Computed values

Task: estimate the PET-OMat-S (machine-learned potential) result for AuGaRe2 [P4/mmm].
Answer: volume 15 Å³/atom

Q: What does PBE give for ordered PdGe0.25Si0.75 [Pm]?
A: The volume is 15 Å³/atom.

Q: What does PBE give for Mo [Im-3m]?
A: The volume is 16 Å³/atom.
In the lab, Mo (Im-3m) shows a volume of 15.57 Å³/atom (diffraction).

Task: estimate the PBEsol result for MgPbS2 [P4/mmm].
Answer: volume 22 Å³/atom

Q: What does PET-OMat-S (machine-learned potential) give for σ-Ni2O7P2 (remark: not the ground state)?
A: The volume is 11 Å³/atom.
In the lab, it shows a volume of 10.71 Å³/atom (diffraction).

Q: What does MACE-MPA-0 (machine-learned potential) give for Mg3GaAlO6 [R3m] (+1.5% uniaxial strain along [0001])?
A: The volume is 11 Å³/atom.

Q: What does PBEsol give for Sn2CGe [Pm]?
A: The volume is 19 Å³/atom.

Q: What does PET-MAD-S 1.6 (machine-learned potential) give for IrCuAl6 [P-6m2] (at 2.5 GPa)?
A: The volume is 15 Å³/atom.

Task: estimate the PBEsol result for As3Ga2In4P3 [Cm] (-1% [001] uniaxial strain).
Answer: volume 25 Å³/atom

Q: What does PET-MAD-S 1.6 (machine-learned potential) give for Ba2F3N3Zr2 [P4mm]?
A: The volume is 17 Å³/atom.

Q: What does PBE give for Ru6Rh7Co [P3m1] (-1% biaxial strain in the (0001) plane)?
A: The volume is 14 Å³/atom.

Q: What does r2SCAN+D4 give for chalcopyrite MgN2Si (biaxially strained by -3.6% in the (001) plane)?
A: The volume is 10 Å³/atom.

Task: estimate the PBE+D3 result for Ge2Sn [C2/m] (biaxially strained by +3% in the (001) plane).
Answer: volume 29 Å³/atom

Task: estimate the optB88-vdW result for TaWMoN3 [R3] (+1.5% biaxial strain in the (0001) plane).
Answer: volume 11 Å³/atom

Q: What does PBEsol give for Al2N5Sc2Y [R3m] (R3m-type order, 10% pairs of dissimilar atoms)?
A: The volume is 11 Å³/atom.

Q: What does PBE give for GeIr3Si2Ti3 [P-6]?
A: The volume is 15 Å³/atom.